DFT results

[DFT-PBE] NbRuRhCu in P4mm: cell volume per atom = 14.5 Å^3/atom
[DFT-PBEsol] B2 TiRu in Pm-3m: EPC constant λ = 0.140, 300 K electron mean free path = 34.08 nm
[GLLB-SC] zinc-blende InP in F-43m, -2.25% strain applied along the [001] axis: CBM effective mass = 0.08 m₀ [observed: unstrained InP (F-43m): electron mass 0.08 m_e (300 K)]
[AM05] B2 YZn in Pm-3m, (001) biaxial strain, ε = +2%: DOS within ~0.2 eV of E_F = 1.110 states/eV per atom, mean carrier speed at the Fermi energy = 2.963 10⁵ m/s, E(ε) − E(0) = 5.083 meV atom⁻¹, mean in-plane normal stress in the tension-positive convention = 2.011 GPa
[PET-OMAD-S (machine-learned potential)] L10 PdZn in P4/mmm: cell volume per atom = 13.7 Å^3/atom [observed: volume 14.06 Å³/atom (diffraction)]
[DFT-PBEsol] zinc-blende CdTe in F-43m, -2% biaxial strain in the (001) plane: bulk modulus B_0 = 44 GPa [observed: unstrained CdTe (F-43m): bulk modulus 43.7 GPa]
[DFT-PBE] face-centered cubic Al: cell volume per atom = 16.5 Å^3/atom [observed: volume 16.41 Å³/atom (diffraction)]
[PET-OMAD-S (machine-learned potential)] LaAgSb2 in P4/nmm: cell volume per atom = 25.5 Å^3/atom
[DFT-PBEsol] LaRhSi3 in I4mm: DOS within ~0.2 eV of E_F = 0.358 states/eV per atom, directionally averaged bare plasma frequency = 4.107 eV, intraband plasma frequency ω_p (E ∥ ab) = 4.274 eV, unscreened plasma frequency along c = 3.750 eV, direction-averaged ρλ = 17.09 10⁻¹⁶ Ω m², in-plane ρ_0 × λ (⊥ c) = 16.00 10⁻¹⁶ Ω m²
[GW (G₀W₀@PBE)] hawleyite (CdS), (001) biaxial strain, ε = -1.2%: calculated VBM–CBM gap = 1.91 eV [observed: unstrained CdS (sphalerite, F-43m): band gap 2.42 eV (298 K)]
[GW (G₀W₀@PBE)] zinc-blende ZnSe in F-43m, under 3 GPa: calculated minimum direct band gap = 2.598 eV [observed: ZnSe (F-43m) at ambient pressure: band gap 2.7 eV (bulk)]
[DFT-PBEsol] NiAgCu2 in P4/mmm: lowest zone-centre optic mode frequency (negative when imaginary) = 131.5 cm^-1, 300 K lattice-scattering resistivity in the basal plane = 3.294 micro-ohm cm, ρ_c (phonon-limited, 300 K) = 3.008 micro-ohm cm, EPC constant λ = 0.099, 300 K electron mean free path = 29.68 nm
[PBEsol on HSE06 bands + spin-orbit coupling] O3-NaRhO2, (11-20) biaxial strain, ε = +3%: 300 K electron mobility averaged over x, y and z = 39.14 cm²/(V s), electron mobility at 300 K averaged over directions in the strained plane = 42.13 cm²/(V s), μ_n (300 K, normal to strain plane) = 33.15 cm²/(V s)
[DFT (r2SCAN)] AlB2-type MgB2 in P6/mmm, +0.8% uniaxial strain along [0001]: calculated VBM–CBM gap = 0.00 eV [observed: unstrained MgB2 (P6/mmm): band gap 0 eV (a metal, no gap)]
[DFT-PBE] BaMg3S4 in Pm-3m (remark: doubtful: the cell and its end members may not have kept one structure): ΔE_mix vs. Fm-3m MgS and Fm-3m BaS = 345.2 meV atom⁻¹
[DFT (r2SCAN)] Ruddlesden-Popper Sr2TiO4 in I4/mmm: calculated minimum direct band gap = 2.614 eV